Calculations on CsAsS2 (space group R3m) with r2SCAN meta-GGA yield a volume of 38.9 Å³ per atom.

Calculations on V3B2 (space group P4/mbm) with DFT (PBE) yield a volume of 9.9 Å³ per atom. In the lab, it shows a volume of 10.02 Å³/atom (diffraction).

Calculations on AlTlSe2 (space group I4/mcm) with r²SCAN+rVV10 yield a density of 6.25 g/cm³ and a cohesive energy of 3.75 eV/atom.

With HSE06 hybrid DFT, we obtain for Cs3HSe2O8 (space group C2/m) a calculated least direct gap of 6.16 eV.

Calculations on Tl2AgBSe4 (space group Pc) with DFT (PBEsol) yield a volume of 24.5 Å³ per atom.

With r2SCAN meta-GGA, we obtain for HfPd2CdSb2 (space group I-42d) a formation energy of -0.59 eV per atom.

With HSE06 hybrid DFT, we obtain for Y2Ti2O5S2 (space group I4/mmm) a volume of 14.7 Å³ per atom.

With r2SCAN meta-GGA, we obtain for MgRbAs (space group P-6m2) a density of 3.17 g/cm³ and a cohesive energy of 2.45 eV/atom.

With DFT (PBE), we obtain for K3BiS4 (space group I-43m) a density of 3.06 g/cm³, an energy above competing phases of 115 meV/atom and a cohesive energy of 2.94 eV/atom.

Calculations on ZrTeS (space group P3m1) with HSE06 hybrid DFT yield a calculated least direct gap of 0.87 eV.

With DD-r²SCANH with spin-orbit coupling, we obtain for K3AuO (potassium auride oxide) (space group Pm-3m) a calculated band gap of 2.09 eV.

Calculations on AlRbH2 (space group Pnma) with r2SCAN meta-GGA yield an electronic permittivity by r2SCAN of 4.97.

With DFT-LDA, we obtain for Mn3SiC (space group I4/mcm) a volume of 9.8 Å³ per atom.

Calculations on Li2KAs (space group Pmmn) with HSE06 hybrid DFT yield a volume of 23.2 Å³ per atom.

With DFT (PBE), we obtain for ZnSO2 (space group I-42d) a density of 3.45 g/cm³, an energy above competing phases of 51 meV/atom and a cohesive energy of 3.82 eV/atom.

With r2SCAN meta-GGA, we obtain for LiPdPb (space group Cmcm) a calculated band gap of 0.00 eV.

With r²SCAN+rVV10, we obtain for VInCl3 (space group P63/mmc) a formation energy of -1.46 eV per atom.

Calculations on Li3P7 (space group R3m) with r²SCANh yield a net magnetic moment of 0.00 μB per atom.

Calculations on CdCuCsS2 (space group Cmme) with r²SCAN+rVV10 yield a formation energy of -0.88 eV per atom.

Calculations on RhNbTi2 (space group P4/mmm) with r2SCAN meta-GGA yield a net magnetic moment of 0.00 μB per atom.

With r2SCAN meta-GGA, we obtain for Ru2CsP2 (space group I4/mmm) a shear modulus of 34.9 GPa and a Young's modulus of 87 GPa.

With r²SCAN+D4, we obtain for P2NHF4 (space group C2/c) a volume of 14.7 Å³ per atom. Experiment gives P2NHF4 (P21/c) a volume of 15.32 Å³/atom (diffraction).

Calculations on Be3Cr2Si (space group Cmcm) with r2SCAN meta-GGA yield a net magnetic moment of 0.00 μB per atom.

Calculations on Sc2BiS3Br3 (space group P21/m) with r²SCAN+rVV10 yield a density of 4.30 g/cm³, an energy above competing phases of 37 meV/atom and a cohesive energy of 4.32 eV/atom.

Calculations on brown-phase CuLa2BaO5 with a test of r²SCAN's magnetic order (no splitting calculated) yield a mean altermagnetic splitting in HSE06 of 0.000 eV.

With r²SCAN+rVV10, we obtain for SnAl2Te4 (space group P4/n) a volume of 31.8 Å³ per atom.

Calculations on Re3CeB2 (space group P6/mmm) with r2SCAN meta-GGA yield a net magnetic moment of 0.00 μB per atom.

Calculations on UO2Cl (space group Cmcm) with r²SCAN+rVV10 yield a shear modulus of 34 GPa and a Young's modulus of 85 GPa.

Calculations on Cr4MnCdSe8 (space group F-43m) with r2SCAN meta-GGA yield a density of 5.40 g/cm³, an energy above competing phases of 2 meV/atom and a cohesive energy of 3.62 eV/atom.

Calculations on D022 Ni3Mo with DFT (PBE) yield a volume of 11.9 Å³ per atom. Measurements on Ni3Mo (Pmmn) find a volume of 11.90 Å³/atom (diffraction).

With HSE06 hybrid DFT, we obtain for K2PtSe2 (space group Immm) a calculated least direct gap of 2.61 eV, a density of 5.23 g/cm³ and an energy above competing phases of -76 meV/atom.

Calculations on InY2 (space group P63/mmc) with DFT (PBE) yield a density of 5.68 g/cm³, a cohesive energy of 3.96 eV/atom and a states at Fermi level of 1.32 per eV per atom.